Computed values

1. intermetallic RhAu<sub>4</sub> (I4/m, #87): HSE (remark: doubtful: it includes the strain energy of another functional's geometry) ΔH<sub>f</sub> 0.1 eV/atom
2. Ni8N (Fm-3m), Pd substituting for Ni (13-fold site), 1 in 32: r²SCAN lattice parameter a 7.183 Å, average distance from the dopant site to its nearest neighbor 2.052 Å, change in average atomic volume 1.524 %
3. barium strontium copper oxide BaSr<sub>3</sub>Cu<sub>4</sub>O<sub>6</sub> (P1, #1): GGA-PBEsol (remark: doubtful: two programs disagree under PBEsol) reciprocal of the direction-averaged inverse hole effective mass 3.588 m_0
4. intermetallic TaMo (110) (P4mm, #99), 9.0 Å thick layer: r²SCAN+SOC (remark: doubtful: it includes the strain energy of another functional's geometry) surface formation energy 2.9 J/m^2
5. Ba5Ta4O15 (P-3m1): r²SCAN+rVV10 computed E<sub>g</sub> 3.5 eV [measured: band gap = 4.5 eV (powder, diffuse reflectance)]
6. CaCu<sub>3</sub>SiGe<sub>3</sub>O<sub>12</sub> (R-3, #148): HSE ΔH<sub>f</sub> -1.7 eV/atom
7. intermetallic LaZnAl (Imm2, #44): r²SCAN (remark: doubtful: the average over energy may be far from the value at the Fermi level itself, and can even change the other way) electronic DOS in a window of about ±0.4 eV centered on the Fermi energy 0.521 states/eV per atom
8. triclinic copper(II) tungstate (110), 10.3 Å thick layer: DFT-LDA (remark: not the ground state; doubtful) WF 6.7 eV
9. sillimanite (Al<sub>2</sub>SiO<sub>5</sub>), Cu<sub>Al</sub> defect (6-fold site), site fraction 1/8: HSE computed max. energy gap near E<sub>F</sub> 3.797 eV, computed ε(lowest unoccupied) − ε(highest occupied) 2.525 eV, total spin moment m<sub>s</sub> of the cell 2 μB, highest spin moment of any atom 1.181 μB [measured: undoped Al2SiO5 (Pnma): band gap = 9.1 eV (single crystal, XPS valence edge plus core-level electron energy loss onset)]
10. intermetallic Ag<sub>5</sub>AuSn<sub>2</sub> (Amm2, #38): PET-OMat-S (machine-learned potential) ΔH<sub>f</sub> 0.0 eV/atom
11. CaAuIn (Pnma), Pb substituting for In, 25% Pb: r²SCAN electronic DOS in a window of about ±0.4 eV centered on the Fermi energy 0.432 states/eV per atom
12. Ca2Ga4SnGe (Cmmm): r²SCAN electronic DOS in a window of about ±0.4 eV centered on the Fermi energy 0.409 states/eV per atom, excess enthalpy over a mechanical mixture of P4/mmm CaGa<sub>2</sub>Sn and P4/mmm CaGa<sub>2</sub>Ge 5.790 meV atom⁻¹
13. vanadium silver oxide V<sub>2</sub>AgO<sub>6</sub> (P-1, #2), (100) surface plane, 10.4 Å thick layer: PBEsol+SOC (remark: doubtful) highest spin moment of any atom 0.190 μB, highest atom-resolved orbital moment m<sub>L</sub> in absolute value 0.052 μB
14. strontium aluminum selenide SrAl<sub>2</sub>Se<sub>4</sub> (Cccm, #66): GGA-PBEsol computed max. energy gap near E<sub>F</sub> 3.004 eV, computed ε(lowest unoccupied) − ε(highest occupied) 3.004 eV
15. titanium molybdenum silicide TiMoSi<sub>4</sub> (C2/m, #12): PET-MAD-S 1.6 (machine-learned potential) atomic volume 14 A^3/atom
16. Nb<sub>4</sub>AlC<sub>2</sub>As (P-6m2, #187), neutral As<sub>Nb</sub> defect (site 2 of 2), 32-atom supercell, elemental reference states: rev-vdW-DF2 (remark: doubtful: it includes the strain energy of another functional's geometry) defect formation enthalpy ΔH<sub>f</sub> 4.1 eV
17. AgBC<sub>4</sub>N<sub>4</sub> (silver tetracyanoborate) (P-43m, #215), Te<sub>B</sub> defect, site fraction 1/4: HSE computed max. energy gap near E<sub>F</sub> 2.200 eV, computed ε(lowest unoccupied) − ε(highest occupied) 1.695 eV, total spin moment m<sub>s</sub> of the cell 1 μB, highest spin moment of any atom 0.215 μB
18. Ga<sub>4</sub>Al<sub>4</sub>Te<sub>3</sub>Se<sub>5</sub> (P3m1, #156), neutral v<sub>Te</sub> defect (site 2 of 3), 48 atoms/cell: HSE06+D3(BJ) computed max. energy gap near E<sub>F</sub> 0.571 eV, computed ε(lowest unoccupied) − ε(highest occupied) 0.571 eV
19. Hf<sub>4</sub>VS<sub>8</sub>Se<sub>2</sub> (Cm, #8), ultrathin sheet, 1L: rVV10 ΔH<sub>f</sub> -1.3 eV/atom
20. strontium lead selenide Sr<sub>4</sub>PbSe<sub>5</sub> (I4/m, #87), (100) surface plane, 9.8 Å thick layer: GGA-PBEsol ionisation energy 4.3 eV
21. MgLaRu2Ge2 (P4mm), Cu substituting for Ru, 1 in 8: HSEsol electronic DOS in a window of about ±0.4 eV centered on the Fermi energy 0.400 states/eV per atom
22. vanadium silicide V<sub>3</sub>Si<sub>2</sub> (P4/mbm, #127): DFT-LDA computed E<sub>g</sub> 0.0 eV
23. W<sub>3</sub>MoS<sub>6</sub>Se<sub>2</sub> (P-6m2, #187), neutral v<sub>W</sub> defect (next to 3 S and 3 Se), 36-atom supercell, elemental reference states: r²SCAN+rVV10 defect formation enthalpy ΔH<sub>f</sub> 5.6 eV
24. sodium thallium bromide Na<sub>2</sub>Tl<sub>3</sub>Br<sub>5</sub> (C2/m, #12): PET-OMat-S (machine-learned potential) ΔH<sub>f</sub> -1.3 eV/atom